DFT results

## LaYS3 in P3m1
PBE results
V/N: 25.2 Å^3/atom

## B2 TiCo
r2SCAN results
remark: doubtful
V/N: 12.9 Å^3/atom

## KNaTiO3 in C2/c, -3% uniaxial strain along [010]
PBEsol results
V/N: 14.0 Å^3/atom

## monoclinic Si3Ge5 in Pm, No. 6
GFN1-xTB (tight binding) results
V/N: 23.4 Å^3/atom

## rhombohedral Mg3Pb5S7Se in R3m, No. 160, biaxially strained by +0.8% in the (0001) plane
r2SCAN results
V/N: 23.7 Å^3/atom

## Hg8S5Se3 in P3m1, +0.8% uniaxial strain along [0001]
PBEsol results
V/N: 26.9 Å^3/atom

## tetragonal Na5NiSO2 in P4/mmm, No. 123, biaxially strained by +2% in the (100) plane
PBEsol results
V/N: 19.0 Å^3/atom
lab value: unstrained Na5NiSO2 (P4/mmm): volume 18.99 Å³/atom (diffraction)

## CuAlTe2 in P3m1
SevenNet-0 (machine-learned potential) results
V/N: 28.0 Å^3/atom

## orthorhombic lithium gallium sulfide in Pmmm, No. 47
PBE results
V/N: 22.5 Å^3/atom
lab value: LiGaS2 (Pna21): volume 20.01 Å³/atom (diffraction)

## Mo2SSe2Te in P3m1, +0.5% biaxial strain in the (0001) plane
MACE-MPA-0+D3(BJ) (machine-learned potential) results
V/N: 20.9 Å^3/atom

## orthorhombic In2AlAs2Sb in Imm2, No. 44
PET-OMat-S (machine-learned potential) results
V/N: 29.7 Å^3/atom

## tetragonal WCrO6 in P4/nmm, No. 129
PBEsol results
V/N: 13.7 Å^3/atom

## CrAs in Pnma
PBEsol results
V/N: 14.5 Å^3/atom
lab value: volume 15.57 Å³/atom (diffraction)

## monoclinic InGa2AlAs4 in Cm, No. 8
MACE-MPA-0 (machine-learned potential) results
V/N: 25.2 Å^3/atom

## C15 NbCo2
PET-OMat-S (machine-learned potential) results
V/N: 12.6 Å^3/atom
lab value: volume 12.95 Å³/atom (diffraction)

## orthorhombic AlGaN2 in Pmc2_1, No. 26
PET-OMat-S (machine-learned potential) results
V/N: 11.2 Å^3/atom